r²SCAN predicts that CaLaAuSSe2 (Cmcm) (at 8 GPa) has a lattice parameter a of 3.995 Å, a b-axis length of 12.88 Å, a lattice constant c of 10.39 Å, a volumetric mass density of 7.027 g/cm3, a mean NN distance of 2.643 Å and a shortest Au–neighbor distance in the first coordination shell of 2.532 Å.
r²SCAN predicts that HfGe2 (Cmcm) (+1% uniaxial strain along [001]) has a lattice parameter a of 3.770 Å, a b-axis length of 14.97 Å, a lattice constant c of 3.781 Å, a volumetric mass density of 10.07 g/cm3, a mean NN distance of 2.675 Å and a shortest Hf–neighbor distance in the first coordination shell of 2.761 Å. When HfGe2 (Cmcm) is measured, a = 3.815, b = 15.004, c = 3.78 Å (diffraction, on the paper's own axes).
r²SCAN gives Pb4CdS3Se2 (R3m) a lattice parameter a of 4.209 Å, a lattice constant c of 51.59 Å, a volumetric mass density of 7.522 g/cm3 and a mean NN distance of 2.942 Å.
r²SCAN gives YPd5Se (P4/mmm) (-1.5% strain applied along the [001] axis) a lattice parameter a of 4.148 Å, a lattice constant c of 7.034 Å, a volumetric mass density of 9.602 g/cm3, a mean NN distance of 2.656 Å, a shortest Pd–neighbor distance in the first coordination shell of 2.562 Å and a longest Pd bond length in the first coordination shell of 2.933 Å.
r²SCAN predicts that B19 MoRh (-1.2% strain applied along the [100] axis) has a lattice parameter a of 4.355 Å, a b-axis length of 2.745 Å, a lattice constant c of 4.836 Å, a volumetric mass density of 11.43 g/cm3, a mean NN distance of 2.681 Å and a shortest Mo–neighbor distance in the first coordination shell of 2.681 Å.
r²SCAN gives MnSn6 (Cmcm) a lattice parameter a of 9.010 Å, a b-axis length of 6.765 Å, a lattice constant c of 11.72 Å, a volumetric mass density of 7.136 g/cm3, a mean NN distance of 2.913 Å and a shortest Mn–neighbor distance in the first coordination shell of 2.827 Å.
HSE gives CuFeBr2I2 (P1) a lattice parameter a of 6.307 Å, a b-axis length of 6.342 Å, a lattice constant c of 6.948 Å, a volumetric mass density of 4.002 g/cm3, a mean NN distance of 2.450 Å and a shortest Cu–neighbor distance in the first coordination shell of 2.495 Å.
r²SCAN predicts that Hf3Ti3CoSeS (P-6) ((0001) in-plane biaxial strain of +1.6%) has a lattice parameter a of 7.145 Å, a lattice constant c of 3.382 Å, a volumetric mass density of 9.430 g/cm3, a mean NN distance of 2.578 Å, a shortest Se–neighbor distance in the first coordination shell of 2.775 Å and a longest Se bond length in the first coordination shell of 2.798 Å.